Crystal, Space group, Case, Method, Remark, Result, measured
tetragonal Hf4PdCu, No. 123, "neutral Pd-on-Cu antisite defect, 54-atom supercell", r2SCAN meta-GGA, -, D(E) averaged from about 0.4 eV below to about 0.4 eV above EF 0.635 states/eV per atom, -
orthorhombic Sc5GaN6, No. 47, -, HSE06 hybrid DFT, -, calculated widest band gap in the vicinity of the Fermi level 1.339 eV; calculated HOMO-LUMO gap 1.339 eV, -
reidite (ZrSiO4), -, "Ga at the Si position, sublattice concentration 1/10", optB88-vdW, "doubtful: the moment doesn't fit the electron count, so bands are partly filled on this k-mesh", calculated widest band gap in the vicinity of the Fermi level 4.103 eV; calculated HOMO-LUMO gap 0.000 eV, undoped ZrSiO4 (I41/amd): band gap = 7.1 eV (estimate from synchrotron-excited luminescence spectra)
Nb3CN2, R32, "Ta substituting for Nb (site 1 of 2), 1 in 24", PET-OMat-S (machine-learned potential), -, ΔE_sub -0.18 eV, -
tetragonal YGeS(100) surface, No. 139, slab thickness = 5.6 Å, DFT (PBEsol), -, γ_surf 1.23 J/m^2, -
triclinic TlHgInBr3Cl3, No. 1, -, r2SCAN meta-GGA, -, mh* (harmonic average over directions) 1.073 m₀; Voigt–Reuss–Hill shear modulus 4.69 GPa; Hill-averaged Young's modulus 12.66 GPa; mixing energy relative to TlHgInCl6 and TlHgInBr6 in the P312 structure -4.726 meV per atom; Poisson's ratio (Hill) 0.351; aggregate shear-wave velocity VS 0.987 km s⁻¹, -
SrTaNO2, P4mm, "neutral Sr vacancy, 30-atom cell", HSE06 hybrid DFT, doubtful, net spin magnetization integrated over the cell 2 μB, -
tetragonal NbPt3Al2, No. 123, -, DFT (PBEsol), -, lowest optical phonon frequency at Γ (imaginary shown as negative) 49.13 cm-1, -